{"compound": "Al₈NP₇", "space_group": "P-4m2", "method": "DFT (PBEsol)", "V/N [A^3/atom]": 19}
{"compound": "MgInAlSe₄ (magnesium indium aluminum selenide)", "space_group": "I-4", "method": "DFT (r2SCAN)", "V/N [A^3/atom]": 27}
{"compound": "Ga3AlN2P2", "space_group": "Cm", "system": "+1.5% uniaxial strain along [010]", "method": "hybrid DFT (HSE06)", "V/N [A^3/atom]": 15}
{"compound": "CsLiMnTe2", "space_group": "I-4m2", "system": "+0.8% biaxial strain in the (001) plane", "method": "DFT (PBEsol)", "remark": "not the ground state", "V/N [A^3/atom]": 31}
{"compound": "ScCoFeGe2", "space_group": "I-4m2", "system": "-1.5% biaxial strain in the (001) plane", "method": "hybrid DFT (HSE06)", "V/N [A^3/atom]": 14}
{"compound": "Nb2V3Al", "space_group": "R-3m", "method": "DFT (r2SCAN)", "V/N [A^3/atom]": 15}
{"compound": "Ti-Pt-Pd compound Ti₂PtPd", "space_group": "P4/mmm", "method": "MS-PBEl", "V/N [A^3/atom]": 15}
{"compound": "open-framework silicon (Si24)", "system": "-1% equibiaxial strain in (010)", "method": "SCAN+rVV10", "V/N [A^3/atom]": 21, "measured": "unstrained Si (Fd-3m): volume 20.02 Å³/atom (diffraction)"}
{"compound": "alpha-cristobalite SiO2", "space_group": "P41212", "system": "+2% uniaxial strain along [001]", "method": "hybrid DFT (HSE06)", "V/N [A^3/atom]": 16, "measured": "unstrained SiO2 (P41212): volume 14.35 Å³/atom (diffraction)"}
{"compound": "AgYS₂ (silver yttrium sulfide)", "space_group": "I4₁/amd", "method": "optB88-vdW", "V/N [A^3/atom]": 22}
{"compound": "Y4Cu4O4SSe3", "space_group": "P4mm", "method": "PET-OMAD-S (machine-learned potential)", "V/N [A^3/atom]": 16}
{"compound": "Sc-Au compound ScAu₄", "space_group": "C2/m", "method": "hybrid DFT (HSE06)", "V/N [A^3/atom]": 18}
{"compound": "Sr-Ca-Mg compound SrCa₄Mg", "space_group": "P4/mmm", "method": "WC", "V/N [A^3/atom]": 39}
{"compound": "Ca₄La₂AlInO₂", "space_group": "I4/mmm", "method": "TM", "V/N [A^3/atom]": 24}
{"compound": "Rb2BaThSe4", "space_group": "P2/m", "method": "PET-OMat-S (machine-learned potential)", "V/N [A^3/atom]": 37}
{"compound": "CsI", "space_group": "P63/mmc", "method": "DFT (PBEsol)", "V/N [A^3/atom]": 70, "measured": "CsI (Pm-3m): volume 47.62 Å³/atom (diffraction)"}